| compound | symmetry | case | theory | remark | result | experimental value |
|---|---|---|---|---|---|---|
| In3Al2Sb5 | I-4m2 | - | GGA-PBE | doubtful: the gap is so narrow that the bands may be crossed or inverted | calculated energy gap 0.1 eV | - |
| S6SiSnZr | P3m1 | - | GGA-PBEsol | doubtful: it includes the strain energy of another functional's geometry | enthalpy of formation -0.5 eV per atom | - |
| Na4H3F | Pm-3m | +1% uniaxial strain along [110] | HSE06@PBE | - | calculated energy gap 4.9 eV | - |
| NbO8TaV2 | Pm | +1.5% biaxial strain in the (001) plane | revPBE | - | mean density of states in a window of roughly ±0.4 eV centred on EF 0.381 states/eV per atom; spin polarization near the Fermi level 78.71 %; largest on-site spin moment 1.825 μB | - |
| LuNbO4 | P-4m2 | - | GGA-PBEsol | - | minimum optical phonon frequency ω_min at the Γ point (imaginary modes negative) -173.7 1/cm | - |
| rock-salt SSr | - | +3% uniaxial strain along [001] | r2SCAN meta-GGA | - | minimum optical phonon frequency ω_min at the Γ point (imaginary modes negative) 142.1 1/cm | - |
| AuCdP3 | C2/m | - | SevenNet-0 (machine-learned potential) | - | cell volume per atom 20 Å³/atom | - |
| Se4SnZr | - | 2D form | revPBE | - | work function φ 5.8 eV | - |
| Ga2NP | P-4m2 | - | GGA-PBE | - | compression modulus 102 GPa | - |
| NbP | I4_1md | - | GGA-PBEsol | without LO-TO splitting | highest optical phonon frequency at Γ 391 1/cm | highest zone-centre phonon = 391 cm⁻¹ (single crystal, Raman at room temperature) |
| AsGaInP | P3m1 | -2% uniaxial strain along [0001] | GGA-PBE | - | a 4.145 Å; cell parameter along the c axis 6.661 Å; density ρ 4.865 g/cm3; average nearest-neighbour interatomic distance 2.451 Å; minimum first-shell coordination distance d_min of In 2.546 Å; largest In–ligand distance in the first coordination shell 2.645 Å | - |
| CPbSiSn | Cm | at 1.5 GPa | GGA-PBEsol | - | mean density of states in a window of roughly ±0.4 eV centred on EF 0.329 states/eV per atom | - |
| Ge3Si | Cm | +1.5% biaxial strain in the (001) plane | GGA-PBEsol | - | E_strain 4.554 meV atom⁻¹; average in-plane normal stress (+ tensile, − compressive) 2.194 GPa | - |
| MnCd2S3 | I-4m2 | - | GGA-PBEsol | - | calculated energy gap 0.9 eV | - |
| AsNb2P | Pc | +1.5% uniaxial strain along [010], other dimensions held | GGA-PBE | - | E_strain 4.247 meV atom⁻¹; uniaxial stress (+ tensile, − compressive) 5.541 GPa | - |
| CeO4Sn | C2/c | - | GGA-PBEsol | - | density ρ 6.953 g/cm3; average nearest-neighbour interatomic distance 2.081 Å; a 7.048 Å; unit cell dimension b 11.02 Å; cell parameter along the c axis 5.175 Å; angle β between the conventional lattice vectors a and c 129.9 deg | - |
| CdO2Sn | - | 2D form | GGA-PBEsol | doubtful | electron affinity (EA) 3.5 eV | - |
| Pt4S3Se5 | P3m1 | -1.6% biaxial strain in the (0001) plane | PBE+D3(BJ) | - | cell volume per atom 19 Å³/atom | - |
| MnS2 | Pa-3 | - | GGA-PBE | - | mean density of states in a window of roughly ±0.4 eV centred on EF 0.560 states/eV per atom; spin polarization near the Fermi level -94.25 %; largest on-site spin moment 1.078 μB | MnS2 (pyrite, Pa-3): ordered moment = 5 μB (for Mn) |
| Cl3PY2 | P4/mmm | +0.75% biaxial strain in the (100) plane | GGA-PBEsol | - | cell volume per atom 26 Å³/atom | - |
| TlSe-type GaInTe2 | - | - | DFT-LDA | - | calculated energy gap 0.0 eV | - |
| MoTe4Ti | Pmn2_1 | - | r2SCAN+rVV10 | - | mean density of states in a window of roughly ±0.4 eV centred on EF 0.522 states/eV per atom | - |
| C2GeSn | R3m | - | GGA-PBE | - | cell volume per atom 15 Å³/atom | - |
| AgIO4 | I-42m | - | MACE-MPA-0+D3(BJ) (machine-learned potential) | - | modulus of rigidity (Hill average) 5.07 GPa; E_Hill 13.67 GPa; elastic stiffness constant C11 40.16 GPa; elastic stiffness constant C12 36.14 GPa; elastic stiffness constant C13 13.43 GPa; elastic stiffness constant C33 7.98 GPa | - |
| CaNi4O8 | R-3m | - | GGA-PBE | - | a 5.740 Å; cell parameter along the c axis 16.73 Å; density ρ 4.204 g/cm3; average nearest-neighbour interatomic distance 1.946 Å; minimum first-shell coordination distance d_min of Ni 1.898 Å; largest Ni–ligand distance in the first coordination shell 1.998 Å | - |
| O3PbTi | I4/mcm | at 12 GPa | GGA-PBE | - | cell volume per atom 12 Å³/atom | O3PbTi (P4mm) at ambient pressure: volume = 12.62 Å³/atom (298 K, diffraction) |
| Au4Ga6Rb | P-6m2 | - | PET-OMat-S (machine-learned potential) | - | elastic stiffness constant C44 27.23 GPa; Poisson's ratio νH in the Hill approximation 0.337; isotropic aggregate VP 3.092 km s⁻¹; shear sound speed (polycrystalline) 1.533 km s⁻¹; θD from elastic constants 187.4 K | - |
| GeHfSi | Fdd2 | - | r2SCAN+rVV10 | - | calculated energy gap 0.0 eV | - |
| O3PbSn2 | P4/nmm | - | HSE06 hybrid DFT | - | calculated energy gap 0.8 eV | - |
| Al2AsP | Cm | - | GGA-PBEsol | doubtful | me* 0.31 m_0 | - |
| delafossite AgTaN2 | R-3m | - | PET-OMat-S (machine-learned potential) | - | elastic stiffness constant C44 10.73 GPa; Poisson's ratio νH in the Hill approximation 0.366 | - |
| AlLiP3Ta | Ama2 | +3% shear strain between [001] and [010] | MACE-MPA-0 (machine-learned potential) | - | E_strain 0.716 meV atom⁻¹; shear stress τ 0.379 GPa | - |